* monoclinic Na₂HgGeSSe₃ (Cm): r2SCAN volume per atom 25.8 Å3/atom
* rhombohedral BaSrSe₂O₆ (R-3), +1.5% uniaxial strain along [1-100]: PBEsol volume per atom 17.6 Å3/atom
* orthorhombic Cd₄SSe₃ (Pmn2₁), at 3 GPa: PBEsol volume per atom 25.9 Å3/atom
* trigonal HfSn₃SSe₇ (P3m1): LDA volume per atom 23.8 Å3/atom
* cubic ZnAg₃ (Pm-3m): LDA volume per atom 15.4 Å3/atom
* tetragonal CaAl₂Te₄ (P4/nbm), -1% biaxial strain in the (001) plane: SevenNet-l3i5 (machine-learned potential) volume per atom 31.7 Å3/atom
* VPd7 (Fm-3m): PBEsol volume per atom 14.4 Å3/atom
* orthorhombic K₂TlCl₃ (Immm), +1.5% biaxial strain in the (100) plane: LDA volume per atom 29.3 Å3/atom
* orthorhombic BiSbS₂O₂ (Cmcm): PBEsol volume per atom 17.9 Å3/atom
* hexagonal NbNiSi (P6₃mc): LDA volume per atom 13.2 Å3/atom
* Ti3Ni (Pm-3n): HISS volume per atom 14.7 Å3/atom
* Y6SnSiC2 (Fm-3m): r²SCAN+SOC volume per atom 22.7 Å3/atom
* triclinic I₂Cl (P1): rVV10 volume per atom 38.2 Å3/atom
* AuInTe2 (I-42d): PBEsol volume per atom 32.6 Å3/atom
* monoclinic PdGeSe₄ (P2/m): r²SCAN+rVV10 volume per atom 22.6 Å3/atom
* tetragonal AcSBr (P4/nmm), +1.2% uniaxial strain along [001]: r²SCAN+SOC volume per atom 32.3 Å3/atom
* GaAl4N5 (I-4), at 5 GPa: r2SCAN volume per atom 10.4 Å3/atom
* Gd3InO (P-4m2): PBEsol volume per atom 21.8 Å3/atom
* PtAu2Al (I-4m2): PBEsol volume per atom 15.7 Å3/atom
* orthorhombic CaMgGe (Pnma): PET-OMAD-S (machine-learned potential) volume per atom 22.7 Å3/atom
* tetragonal ZrNi₂Si₂ (I4/mmm), +1.2% biaxial strain in the (001) plane: PBEsol volume per atom 13.6 Å3/atom [measured: unstrained ZrNi2Si2 (I4/mmm): volume = 13.61 Å³/atom (diffraction)]
* monoclinic LaGaSe₂ (P2₁), at 2 GPa: r2SCAN volume per atom 24.4 Å3/atom
* cubic SrO₂ (Pa-3): SevenNet-0 (machine-learned potential) volume per atom 15.9 Å3/atom [measured: SrO2 (I4/mmm): volume = 13.76 Å³/atom (diffraction)]
* In2AsN (P4/mmm), at 4 GPa: PBEsol volume per atom 17.3 Å3/atom